Simulation summary

Within r2SCAN, at 300 K with vibrations, NiO [Fm-3m] is found to have a mean atomic volume at T = 300 K (r²SCAN, lattice vibrations included) of 9.13 A^3/atom. Measurements on it find a volume of 9.11 Å³/atom (diffraction).